DFT results

Calculations on BiGaO3 (Cm) (at 12 GPa) with HISS (remark: doubtful: the cell may not be fully relaxed) yield a calculated band gap Eg of 3.49 eV.

Calculations on SrLaAg2P2 (P-3m1) with SOGGA yield a V/N of 21.9 Å³ per atom.

Calculations on Sr4O3 (P-43m) with DFT (LDA) yield a V/N of 24.7 Å³ per atom.

With PET-OMat-S (machine-learned potential), we obtain for ordered HgSe0.75S0.25 (P-43m) a V/N of 29.8 Å³ per atom.

With DFT-r2SCAN, we obtain for La2Co4AsP3 (Amm2) (remark: doubtful: two programs disagree under PBEsol) a c lattice constant of 10.79 angstrom.

With PBE0, we obtain for In2Al4P3As3 (P3m1) (+1% biaxial strain in the (0001) plane) a calculated minimum direct band gap of 2.408 eV.

With r²SCAN+SOC, we obtain for ZrSi3CGe3 (R3m) a V/N of 19.9 Å³ per atom.

With rVV10, we obtain for Sc3BiSe4Te2 (Cm) a direction-averaged hole mass mh (harmonic mean) of 0.599 mₑ, a VRH shear modulus G of 19.52 GPa, an E_VRH of 49.24 GPa and a Poisson's ratio νH in the Hill approximation of 0.262.

Calculations on ScPd2Al3 (P6/mmm) with HSE03 yield a V/N of 16.7 Å³ per atom.

With DFT-PBEsol, we obtain for MnFeSn2 (Fm-3m) a N(E) within ~0.2 eV of EF of 0.901 states/eV per atom, an average Fermi velocity of 3.217 10⁵ m/s, a spin polarization ratio near the Fermi energy of -51.94 %, a VRH shear modulus G of 11.06 GPa, an E_VRH of 32.05 GPa and a C11 of 122.4 GPa.

With DFT-PBEsol, we obtain for ZnY3N (Pmmm) (on the lattice of MgY3N) a lowest zone-centre optic mode frequency (negative when imaginary) of 62.91 1/cm.

With r²SCAN+rVV10, we obtain for SnBr2 (C2/m) (+0.75% axial strain in the [100] direction) a calculated minimum direct band gap of 2.282 eV. Experimentally, unstrained SnBr2 (Pnma) has a band gap of 3.4 eV (powder, 300 K, diffuse reflectance).

With DFT-r2SCAN, we obtain for ordered MgSi0.5Ge0.5Sb2 (I-4) a calculated band gap Eg of 0.77 eV.

With PBEsol+DMFT, we obtain for SnFe3Ge2 (P6/mmm) (-1% axial strain in the [11-20] direction) a largest lasting magnetic moment of any d shell in the paramagnetic regime of 1.238 μ_B, a maximum instantaneous local moment of a d shell of 2.030 μ_B and an effective mass enhancement of 2.893.

Calculations on L12 Pt3Cd with DFT-HSE06 (remark: without LO-TO splitting) yield a highest Γ-point phonon frequency of 190 1/cm.

Calculations on Y2ScRh3Ni3In3 (Imm2) with DFT (LDA) (remark: doubtful: it includes the strain energy of another functional's geometry) yield a mixing energy relative to ScRhNiIn and YRhNiIn in the F-43m structure of 1.010 meV per atom.

With DFT-PBEsol, we obtain for BaSr2Al4O9 (R-3m) a lowest zone-centre optic mode frequency (negative when imaginary) of -92.65 1/cm, a mean clamped-ion dielectric constant of 3.887, a directionally averaged long-wavelength refractive index of 1.972 and a Δn (ne − no) of 0.012.

Calculations on ReNi8 (I4/mmm) with DFT-HSE06 yield a V/N of 10.8 Å³ per atom.

With MACE-MPA-0 (machine-learned potential), we obtain for ordered AgIn0.5Ga0.5Te0.5Se1.5 (P1) a V/N of 28.9 Å³ per atom.

With HSEsol, we obtain for MnCu5 (Cmmm) a calculated band gap Eg of 0.00 eV.

Calculations on ZnGeN2 (R-3m) (+2% biaxial strain in the (10-10) plane, other dimensions held) with DFT-HSE06 yield a calculated minimum direct band gap of 2.109 eV. Measurements on unstrained ZnGeN2 (Pna21) find a band gap of 3.2 eV.

With optB86b-vdW, we obtain for Sc3WRu4 (P4/mmm) an enthalpy of formation of -0.44 eV atom⁻¹.

With HISS, we obtain for Hf2GaC (R-3m) a Debye temperature (elastic) of 401.7 K.

Calculations on hcp Lu (+3% (11-20) biaxial strain) with DFT-PBEsol yield a N(E) within ~0.2 eV of EF of 1.768 states/eV per atom, an average Fermi velocity of 2.807 10⁵ m/s, a ħω_p (directional average) of 4.131 eV, a bulk resistivity × MFP, directional mean of 9.720 10⁻¹⁶ Ω m², an energy relative to the unstrained structure of 16.47 meV per atom and an average of the two in-plane principal stresses (tension taken as positive) of 3.021 GPa.